With HSE06 hybrid DFT, we obtain for TlCuRe2O8 in P-3m1 a theoretical band-gap energy of 2.54 eV.
With r2SCANh, we obtain for MnCs2F4 in I4/mmm, No. 139 a theoretical band-gap energy of 4.67 eV.
Calculations on ordered PaGe2.25Si0.75 in P4/mmm, No. 123 with r2SCAN meta-GGA yield a theoretical band-gap energy of 0.00 eV.
With HSE06 hybrid DFT, we obtain for Mn2La2SiO7 in P-421m, No. 113 a theoretical band-gap energy of 3.96 eV.
With HSE06 hybrid DFT, we obtain for BaPbC2O6 in R3m, No. 160 a theoretical band-gap energy of 4.77 eV.
With HSEsol, we obtain for BeK4P2 in R-3m, No. 166 a theoretical band-gap energy of 1.82 eV.
With r2SCAN+U, we obtain for FeLiI4 in P-42c, No. 112 a theoretical band-gap energy of 1.59 eV.
With HSE06 hybrid DFT, we obtain for Ruddlesden-Popper Al2La2SrO7 a theoretical band-gap energy of 4.38 eV.
Calculations on KIOF4 in P1, No. 1 with HSE06 hybrid DFT yield a theoretical band-gap energy of 6.60 eV.
Calculations on ordered Cs0.75Rb0.25Te in Pmc21, No. 26 with HSE06 hybrid DFT yield a theoretical band-gap energy of 1.78 eV.
Calculations on cubic inverse Heusler GaRhMn2 with r2SCAN meta-GGA yield a theoretical band-gap energy of 0.00 eV.
With HSEsol, we obtain for CuSiB6 in Pbca a theoretical band-gap energy of 1.78 eV.
Calculations on AcSn2Br7 in P21/m with HSE06 hybrid DFT yield a theoretical band-gap energy of 3.39 eV.
With r2SCAN0, we obtain for LiMgF3 in R3c a theoretical band-gap energy of 11.62 eV.
With r2SCAN meta-GGA, we obtain for Nb2MgN4 in Fd-3m, No. 227 a theoretical band-gap energy of 0.37 eV.
With r2SCAN meta-GGA, we obtain for FrIF in I4/mmm a theoretical band-gap energy of 2.16 eV.
Calculations on Cr3Co2GeN in Fd-3m with DFT-LDA yield a theoretical band-gap energy of 0.00 eV.
Calculations on HoHSe in P-6m2, No. 187 with HSE06 hybrid DFT (remark: 4f levels left out) yield a theoretical band-gap energy of 2.29 eV.
Calculations on IrPSe in Pbca, No. 61 with HSE06+D3 yield a theoretical band-gap energy of 2.29 eV.
With r2SCAN meta-GGA, we obtain for MoPb2O5 in P4mm, No. 99 a theoretical band-gap energy of 2.70 eV. When MoPb2O5 (C2/m) is measured, the band gap is 4.25 eV (single crystal, optical absorption edge).
With r2SCAN+rVV10, we obtain for K2Pt3O8 in C2/m a theoretical band-gap energy of 0.00 eV.
With PBE0, we obtain for TiMg2O4 in P4122, No. 91 a theoretical band-gap energy of 6.08 eV.
Calculations on RuReV2 in Fm-3m, No. 225 with r2SCAN meta-GGA yield a theoretical band-gap energy of 0.00 eV.
With HSE06 with spin-orbit coupling, we obtain for BiMgNa in P4/nmm, No. 129 a theoretical band-gap energy of 0.14 eV.
Calculations on β-K2Te2 in P63/mmc with DD-r2SCANH with spin-orbit coupling yield a theoretical band-gap energy of 1.82 eV.
With r2SCANh, we obtain for TeO2 in P3121, No. 152 a theoretical band-gap energy of 3.64 eV. Measurements on TeO2 (amorphous) find an optical gap of 3.79 eV (bulk glass).
Calculations on La2IBr2 in C2/m with HSE06 hybrid DFT yield a theoretical band-gap energy of 0.60 eV.
With r2SCAN+rVV10, we obtain for ArNi2O4 in R-3m, No. 166 a theoretical band-gap energy of 1.75 eV.
With HSEsol, we obtain for Na2CdSnS4 in I-4 a theoretical band-gap energy of 3.00 eV.
Calculations on BiCaNa in P4/nmm, No. 129 with HSE06 hybrid DFT yield a theoretical band-gap energy of 0.73 eV.
Calculations on Fe2YO4 in R-3m, No. 166 with r2SCAN+U yield a theoretical band-gap energy of 0.00 eV.
With r2SCAN meta-GGA, we obtain for Al2OsNi in Fm-3m, No. 225 a theoretical band-gap energy of 0.00 eV.